[PET-OMat-S (machine-learned potential)] Pd4Au3Ag2Cd3 in P-3m1, #164: formation energy per atom = -0.2 eV atom⁻¹
[GGA-PBE] Nb5Mn5Si6 in P31m, #157: formation energy per atom = -0.4 eV atom⁻¹
[LDA] ordered Sn0.25Ge0.75O in Pm, #6 (remark: doubtful: it includes the strain energy of another functional's geometry): formation energy per atom = -1.4 eV atom⁻¹
[GGA-PBE] MgSiO3 in C2/m, #12: formation energy per atom = -2.8 eV atom⁻¹; vs experiment: MgSiO3 (enstatite, Pbca): formation enthalpy -1546.8 kJ/mol, or -3.2063 eV/atom (298 K)
[PET-OMat-S+D3(BJ) (machine-learned potential)] Cd2ZnSeTe2 in P3m1, #156: formation energy per atom = -0.4 eV atom⁻¹
[SevenNet-l3i5+D3(BJ) (machine-learned potential)] HfTiI8 in P2: formation energy per atom = -1.1 eV atom⁻¹
[GGA-PBEsol] LiAgGa2Si2 in P-3m1, #164 (remark: doubtful: it includes the strain energy of another functional's geometry): formation energy per atom = 0.1 eV atom⁻¹
[TPSS] KYSn2O6 in P4/mmm, #123 (remark: doubtful: it includes the strain energy of another functional's geometry): formation energy per atom = -2.1 eV atom⁻¹
[MACE-MPA-0 (machine-learned potential)] Mg2HfGeO6 in R3, #146: formation energy per atom = -2.8 eV atom⁻¹
[GGA-PBE] ordered Sn0.25Ge0.25Si0.5O2 in Pm, #6: formation energy per atom = -2.0 eV atom⁻¹
[GGA-PBE] NaLaCu10 in P6/mmm, #191 (remark: doubtful: it includes the strain energy of another functional's geometry): formation energy per atom = 0.0 eV atom⁻¹
[MACE-MPA-0 (machine-learned potential)] Hf2GeTiO8 in P-4m2, #115: formation energy per atom = -2.9 eV atom⁻¹
[GGA-PBEsol] ZrSiO4 in P2/c, #13: formation energy per atom = -3.0 eV atom⁻¹; vs experiment: ZrSiO4 (phase not stated): formation enthalpy -2036 kJ/mol (298 K)
[PBE+D3] InSb3Te6 in R3m, #160 (remark: doubtful: it includes the strain energy of another functional's geometry): formation energy per atom = -0.2 eV atom⁻¹
[r²SCAN] BaAl2SnO6 in R32, #155 (remark: doubtful: it includes the strain energy of another functional's geometry): formation energy per atom = -2.6 eV atom⁻¹
[PET-OMat-S (machine-learned potential)] In2AlP2As in P3m1, #156: formation energy per atom = -0.3 eV atom⁻¹
[r²SCAN] Hf2SnSiO8 in I-4m2: formation energy per atom = -3.0 eV atom⁻¹
[PET-OMat-S (machine-learned potential)] Mn3Co3Ni2N2 in P4mm, #99: formation energy per atom = -0.1 eV atom⁻¹
[PBE+D3(BJ)] WReS3Se in P3m1, #156: formation energy per atom = -0.6 eV atom⁻¹
[PET-OMat-S (machine-learned potential)] InScNAs in P3m1, #156: formation energy per atom = -0.6 eV atom⁻¹
[GGA-PBEsol] PdNi3Si4 in Pm: formation energy per atom = -0.6 eV atom⁻¹
[GGA-PBEsol] NbZrO4 in Pmn2_1, #31: formation energy per atom = -3.0 eV atom⁻¹
[TPSS] TaW3O8 in Pmmm, #47 (remark: doubtful: it includes the strain energy of another functional's geometry): formation energy per atom = -2.0 eV atom⁻¹
[PET-MAD-S 1.6 (machine-learned potential)] Si2GeSn in Pmm2: formation energy per atom = 0.1 eV atom⁻¹
[GGA-PBE] Cu2FeSnS4 in Fmm2, #42 (remark: doubtful: it includes the strain energy of another functional's geometry): formation energy per atom = -0.3 eV atom⁻¹; vs experiment: Cu2FeSnS4 (I-42m): formation enthalpy -417.3 kJ/mol (298.15 K, calorimetry of reaction from binary sulfides)
[r²SCAN] InGaSe2, sheet (remark: doubtful: it includes the strain energy of another functional's geometry): formation energy per atom = -0.7 eV atom⁻¹
[MACE-MPA-0 (machine-learned potential)] ordered CdS0.5Se0.25Te0.25 in P3m1, #156: formation energy per atom = -0.6 eV atom⁻¹
[GGA-PBEsol] Ta3CP2 in Amm2, #38: formation energy per atom = -0.3 eV atom⁻¹
[PBE+U] FeSeO4 in Cmcm, #63: formation energy per atom = -1.3 eV atom⁻¹
[r²SCAN] Na4Mg2CS2 in P4/mmm, #123: formation energy per atom = -0.3 eV atom⁻¹
[PET-OMat-S (machine-learned potential)] TiNb2N3 in P4/mmm, #123: formation energy per atom = -1.2 eV atom⁻¹
[rev-vdW-DF2] AlB3N2P2 in P3m1, #156: formation energy per atom = -0.1 eV atom⁻¹